GGA-PBEsol run on orthorhombic CoCu7Pd (space group Imm2, orthorhombic) finished: formation energy = 0.0 eV per atom
GGA-PBEsol run on triclinic ordered BaAg2SnSe0.5S2.5Te (space group P1, triclinic) finished: formation energy = -0.7 eV per atom
r2SCAN meta-GGA run on AlIn3PAsSb2 (space group Amm2) finished: formation energy = -0.3 eV per atom
OFR2 run on triclinic indium(III) telluride (space group P1, triclinic), freestanding sheet, thickness 1 layer (remark: doubtful: it includes the strain energy of another functional's geometry) finished: formation energy = -0.3 eV per atom
r2SCAN+rVV10 run on orthorhombic ordered PbS0.25Se0.75 (space group Pmm2, orthorhombic) finished: formation energy = -0.7 eV per atom
PET-OMat-S+D3(BJ) (machine-learned potential) run on tetragonal ordered Mg0.4Cd0.6Se0.4Te0.6 (space group I-4m2, tetragonal) finished: formation energy = -0.6 eV per atom
HSE06 hybrid DFT run on orthorhombic copper germanium sulfide (space group Imm2, orthorhombic) (remark: doubtful: it includes the strain energy of another functional's geometry) finished: formation energy = -0.4 eV per atom; vs expt.: Cu2GeS3 (Cc): formation enthalpy = -214 kJ/mol (by electromotive force measurements)
PBEsol+D3(BJ) run on tetragonal ordered Mg0.4Cd0.6Te (space group I-4m2, tetragonal) (remark: doubtful: it includes the strain energy of another functional's geometry) finished: formation energy = -0.4 eV per atom
GGA-PBEsol run on CsPb2Cl5 (space group Immm) finished: formation energy = -1.4 eV per atom
r2SCAN+D3(BJ) run on ScSbSe3 (space group R3m), sheet, 1 layer finished: formation energy = -1.0 eV per atom
PET-OMat-S (machine-learned potential) run on K3Na3Bi2 (space group P3m1) finished: formation energy = -0.4 eV per atom
PET-MAD-S 1.6 (machine-learned potential) run on triclinic Y3Sc3SiSe3S2 (space group P1, triclinic) finished: formation energy = -1.9 eV per atom
r2SCAN meta-GGA run on orthorhombic SrCuCo2F8 (space group Cmmm, orthorhombic) (remark: doubtful: it includes the strain energy of another functional's geometry) finished: formation energy = -2.6 eV per atom
GGA-PBEsol run on tetragonal Cs2MoOF5 (space group I4mm, tetragonal) finished: formation energy = -2.7 eV per atom
r2SCAN meta-GGA run on tetragonal Cs2ZnSnSe4 (space group I-42m, tetragonal) finished: formation energy = -1.0 eV per atom
r2SCAN meta-GGA run on tetragonal PdTi2Ge2 (space group P4/mbm, tetragonal) finished: formation energy = -0.6 eV per atom